Computed values

## WSiC2 in P-4m2
GGA-PBEsol results
average volume per atom: 12 Å³/atom

## W2TaC3 in P-6m2
r2SCAN meta-GGA results
average volume per atom: 11 Å³/atom

## cubic perovskite CsCaF3 in Pm-3m
WC results
average volume per atom: 18 Å³/atom

## ordered Sc0.5Ga0.5N in P3m1
revTPSS results
average volume per atom: 13 Å³/atom

## TaRu2Al in P4/mmm
GGA-PBEsol results
average volume per atom: 14 Å³/atom

## hexagonal sodium antimonide
PET-MAD-S 1.6 (machine-learned potential) results
average volume per atom: 29 Å³/atom
lab value: volume = 29.48 Å³/atom (diffraction)

## beta-cesium chloride
r2SCAN meta-GGA results
average volume per atom: 43 Å³/atom
lab value: volume = 43.24 Å³/atom (diffraction)

## face-centered cubic gold, -2% (001) biaxial strain
r2SCAN meta-GGA results
average volume per atom: 17 Å³/atom
lab value: unstrained Au (Fm-3m): volume = 16.88 Å³/atom (293 K, diffraction)